* epsilon-tantalum mononitride (space group P-62m, no. 189): DFT (PBE) V/N 11.5 Å³ per atom; vs experiment: volume = 11.34 Å³/atom (diffraction)
* MoReS2Se2 (space group P3m1): vdW-DF-C09 V/N 18.5 Å³ per atom